Simulation summary

The (110) face of PtNiAl2 (space group Pmmm, No. 47) (10.6 Å thick film) was studied in LDA (VWN) (remark: doubtful), where its near-Fermi-level density of states (DOS, window half-width ≈ 0.2 eV) equals 0.419 states/eV per atom.
Within DFT-PBEsol, the (110) surface of zinc-blende CdTe (space group F-43m) (9.2 Å film) is found to have a VBM depth below vacuum of 5.29 eV. Measurements on it find an ionisation energy of 5.8 eV ((110) face).
A two-dimensional crystal of HfVSe4 (space group P2/m, No. 10) (1-layer) was studied in r2SCAN+rVV10, where its total magnetic moment per atom equals 0.20 Bohr magnetons per atom.
CdZn2SSe2 (space group Cm, No. 8) was studied in DFT (LDA), where its bulk modulus B0 equals 70 GPa.
L10 NiCu (space group P4/mmm, No. 123) was studied in DFT (LDA) (remark: doubtful: it includes the strain energy of another functional's geometry), where its E_f equals 0.05 eV atom⁻¹.
Within LAK, neutral carbon in an interstitial position (C_i) in Cu3Au-type Pt3Cd (platinum-rich, 32 atoms/cell) (remark: doubtful: it includes the strain energy of another functional's geometry) is found to have an E_f of 1.38 eV.
Within DFT-PBEsol, the (10-11) surface of ilmenite-type NaNbO3 (space group R-3) (17.7 Å film) is found to have an EA of 2.69 eV.
Within HSE06@PBE, the (10-10) face of GaN (5.5 Å thick film) is found to have a VBM depth below vacuum of 6.62 eV. When GaN (P63mc) is measured, the ionisation energy is 7.5 eV (p-type; sum of electron affinity and band gap).
A neutral Si interstitial in GeSi15 (space group P3m1) (48-atom cell) was studied in DFT-PBEsol, where its calculated E_LUMO − E_HOMO equals 0.000 eV.
The neutral nitrogen vacancy (V_N) (next to 3 Ga and 1 Sc) in ScGaAl2N4 (space group P3m1, No. 156) (32-site supercell, all Δμ = 0 relative to the elemental phases) was studied in MACE-MPA-0 (machine-learned potential), where its E_f equals 2.70 eV.
The (11-20) face of ScGaN2 (space group P3m1, No. 156) (8.4 Å thick film) was studied in LAK (remark: doubtful: it includes the strain energy of another functional's geometry), where its specific surface energy equals 1.48 J/m².
The (010) surface of MgZnO2 (space group Pmc21) (11.2 Å film) was studied in HSE06@PBE, where its VBM depth below vacuum equals 6.65 eV.